First-principles data

At the RPBE level, monoclinic Pt2PdNiGe4 (space group Pm) (at 1.5 gigapascals) shows an electronic DOS in a window of about ±0.2 eV centered on the Fermi energy of 0.300 states/eV per atom.

At the PBE+D3(BJ) level, V2SSe2 (space group P-3m1) shows a magnetic moment per atom of 0.80 Bohr magnetons per atom.

At the PBE+D3(BJ) level, trigonal PbZnI4 (space group P3m1) ((0001) biaxial strain, ε = -2.4%) shows a cell parameter a of 4.121 Å, a lattice parameter c of 14.22 Å, a mass density of 6.194 g cm⁻³, an average nearest-neighbor distance of 3.027 Å, a shortest Pb–X distance (X in the first shell) of 3.188 Å and a first-shell Pb bond distance (max.) of 3.189 Å.

At the rSCAN level, Cd3ZnPbSeTe4 (space group C222) (on the lattice of Cd3ZnHgSeTe4) (remark: doubtful) shows a direction-averaged hole mass mh (harmonic mean) of 0.500 m0.

According to PET-OMat-S (machine-learned potential), tetragonal MnFe (space group P4/mmm) ((100) biaxial strain, ε = -4.5%) has an E_strain of 46.20 meV atom⁻¹ and a direction-averaged in-plane stress σip (positive for tension) of -15.66 GPa.

At the TPSS level, orthorhombic TaVO4 (space group Cmmm) (ferromagnetic) (remark: doubtful: it includes the strain energy of another functional's geometry) shows a formation enthalpy of -2.59 eV per atom.

At the PET-OMat-S (machine-learned potential) level, monoclinic TiSiC2 (space group Cm) ((001) biaxial strain, ε = +0.8%) shows an E_strain of 1.498 meV atom⁻¹ and a direction-averaged in-plane stress σip (positive for tension) of 2.516 GPa.

According to LDA, hexagonal InTe (space group P63/mmc) ([11-20] axis strained uniaxially by +1.5%) has an atomic volume of 34.5 Å³ per atom. As measured, unstrained InTe (Fm-3m) has a volume of 29.22 Å³/atom (diffraction).

At the PET-OMat-S (machine-learned potential) level, tetragonal NaCuCl2 (space group P4/mmm) shows a bulk elastic modulus of 38 GPa.

At the GGA-PBEsol level, TiO2(B) shows a me* of 2.01 m0. In experiments on TiO2 (anatase, I41/amd), the electron mass is 1 m_e (smallest effective mass, slightly oxygen-deficient).

At the GGA-PBE level, hexagonal TaAs (space group P-62m) shows an atomic volume of 20.3 Å³ per atom.

According to GGA-PBEsol, monoclinic Ta3VO10 (space group Pm) (remark: without LO-TO splitting) has a top zone-centre optical mode of 985 cm⁻¹.